Calculated properties

crystal	space group	system	functional	remark	result	experiment
HGaO2	Pa-3	-	HSE06@PBE	-	calculated band gap 3.91 eV	HGaO2 (Pnma): band gap 4.9 eV (nanostructure, UV-vis absorption)
Ba2SrTi2SnO9	Cmmm	-	PBE+rVV10L	-	calculated band gap 2.30 eV	-
BaCaZrTiO6	F-43m	-	HSE06	-	calculated smallest direct gap 3.893 eV	-
Mn2Ir2SnSi	Pmn2_1	+1% biaxial strain in the (001) plane	PBE	-	volume 16.0 Å³ per atom	-
Ga	I-43d	+3% uniaxial strain along [110]	PBE	-	density 6.061 g/cm³; mean distance to the nearest neighbour 2.833 Å; shortest distance from Ga to its first shell of neighbours 2.833 Å; longest distance from Ga to its first shell of neighbours 2.909 Å; mean transverse strain -1.014 %	unstrained Ga (orthorhombic, Cmce): density 5.904 g/cm³
HgCoF4	Pbcn	-	r2SCAN	-	largest spin moment on one atom 2.760 μB	-
FeIr3PtNi3	P-4m2	-	PBEsol	-	density 16.64 g/cm³; mean distance to the nearest neighbour 2.545 Å; lattice constant a 3.719 Å; lattice constant c 7.243 Å; mean distance from the Ir site to its 12 nearest neighbours 2.625 Å	-
PtCu3Al4	P4/mmm	-	PET-MAD-S 1.6 (machine-learned potential)	-	elastic constant C11 120.4 GPa; elastic constant C12 127.8 GPa; elastic constant C13 117.6 GPa; elastic constant C33 184.4 GPa; elastic constant C44 89.69 GPa	-
PdFe2Co	P3m1	-	PBE	-	net magnetic moment 1.84 μB per atom	-
ZrSnSe4	-	atomically thin sheet, on the lattice of ZrSnS4	PBE	-	density of states within about 0.2 eV of the Fermi level 0.203 states/eV per atom	-
GeSnO3	Pm-3m	-	PBEsol	-	volume 12.8 Å³ per atom	-
Cr2Ga	I4/mmm	on the lattice of Cr2Al	PBEsol	-	density of states within about 0.2 eV of the Fermi level 0.874 states/eV per atom; mean Fermi velocity 2.691 10⁵ m/s	-
Sc2TaNbSe6	R3	at 0.5 GPa	PBE	-	lattice constant a 6.303 Å; lattice constant c 19.52 Å; density 6.212 g/cm³; mean distance to the nearest neighbour 2.652 Å; shortest distance from Sc to its first shell of neighbours 2.660 Å; longest distance from Sc to its first shell of neighbours 2.692 Å	-
Au3CuSn4	P2/m	+3% uniaxial strain along [001]	r2SCAN	-	calculated band gap 0.00 eV	-
Hf4CN3	Cmmm	+3% uniaxial strain along [100]	PET-MAD-S 1.6 (machine-learned potential)	-	volume 12.0 Å³ per atom	-
Cu2PbO2	C2/c	+3.38% shear strain between [001] and [010]	mBJ	-	mean electron effective mass 0.46 electron masses	-
β-Si3N4	-	-2% biaxial strain in the (10-10) plane	GFN1-xTB (tight binding)	-	mean electron effective mass 1.23 electron masses	Si3N4 (amorphous): electron mass 0.5 m_e (film, approximate value)
c-Si	-	-	CHGNet 0.3.0 (machine-learned potential)	-	bulk modulus 70 GPa	bulk modulus 98 GPa (isothermal)
Sn2S3Se	P3m1	+1.5% biaxial strain in the (0001) plane	PBE+D3(BJ)	-	energy relative to the unstrained cell 4.334 meV/atom; mean in-plane stress, positive in tension 1.939 GPa	-
BaSrCr4O8	Immm	-	PBE+U	-	volume 14.4 Å³ per atom	-
HfZrO4	R-3m	at 4.5 GPa	SCAN	-	volume 10.6 Å³ per atom	-
InGaAs2	Amm2	-	PBE+rVV10L	doubtful: it includes the strain energy of another functional's geometry	formation energy -0.24 eV per atom	-
β-CoAl	-	+0.5% biaxial strain in the (001) plane	CHGNet 0.3.0 (machine-learned potential)	without LO-TO splitting	highest zone-center phonon frequency 212 cm⁻¹	-
HfZr4Ti3Si8	Pm	+0.75% biaxial strain in the (001) plane	PET-MAD-S 1.6 (machine-learned potential)	-	energy relative to the unstrained cell 1.661 meV/atom; mean in-plane stress, positive in tension 2.121 GPa	-